{"compound": "AlGaN3Sc", "space_group": "I4mm", "system": "16 GPa", "method": "DFT (LDA)", "theoretical smallest direct gap [eV]": 0.594}
{"compound": "FrRbAg2Te2", "space_group": "P-3m1", "system": "at 3 GPa", "method": "DFT (LDA)", "theoretical smallest direct gap [eV]": 0.384}
{"compound": "lanthanum oxide bromide (LaOBr)", "space_group": "P4/nmm", "method": "DFT (r2SCAN)", "theoretical smallest direct gap [eV]": 4.296, "observed": "band gap 5.35 eV (powder, diffuse reflectance)"}
{"compound": "AlAsInP", "space_group": "Pmc21", "method": "B3PW91", "theoretical smallest direct gap [eV]": 2.256}
{"compound": "Ba4Cl5P", "space_group": "Immm", "method": "DD-PBE0", "theoretical smallest direct gap [eV]": 3.375}
{"compound": "Cl6Cs2LiTl", "space_group": "Fm-3m", "system": "(001) plane strained biaxially by +1.5%, remaining dimensions unchanged", "method": "hybrid DFT (HSE06)", "theoretical smallest direct gap [eV]": 2.812}
{"compound": "Be6OS5", "space_group": "P31m", "method": "DD-r2SCANH", "theoretical smallest direct gap [eV]": 5.447}
{"compound": "Na2SeSnTe3Zn", "space_group": "Cm", "method": "HISS", "theoretical smallest direct gap [eV]": 1.425}
{"compound": "zinc-blende beryllium monosulfide", "method": "hybrid DFT (HSE06)", "theoretical smallest direct gap [eV]": 6.842}
{"compound": "MgP2Pb", "space_group": "I-42d", "method": "DFT (r2SCAN)", "theoretical smallest direct gap [eV]": 0.752}
{"compound": "BrI2La", "space_group": "Cmcm", "system": "biaxially strained by -1.5% in the (010) plane", "method": "HSE06+D3", "theoretical smallest direct gap [eV]": 3.299, "energy relative to the unstrained cell [meV/atom]": 3.574, "mean in-plane stress, positive in tension [GPa]": -1.048}
{"compound": "Al2BP3", "space_group": "I-4m2", "system": "+2.25% [110]/[001] shear strain", "method": "DFT (PBEsol)", "theoretical smallest direct gap [eV]": 0.879}
{"compound": "Al2GaP2Sb", "space_group": "I-4m2", "method": "WC", "theoretical smallest direct gap [eV]": 1.020}
{"compound": "AsCdInTe", "space_group": "R3m", "method": "hybrid DFT (HSE06)", "theoretical smallest direct gap [eV]": 0.345}
{"compound": "SeTeZn2", "space_group": "P3m1", "system": "2 GPa", "method": "DFT (r2SCAN)", "theoretical smallest direct gap [eV]": 1.105, "observed": "ZnSe0.5Te0.5 (alloy, F-43m) at ambient pressure: band gap 2.12 eV"}
{"compound": "As5GaIn4", "space_group": "Imm2", "method": "hybrid DFT (HSE06)", "theoretical smallest direct gap [eV]": 0.469, "observed": "In0.8Ga0.2As (alloy, zinc blende, F-43m): band gap 0.56 eV (film, 77 K, photoluminescence)"}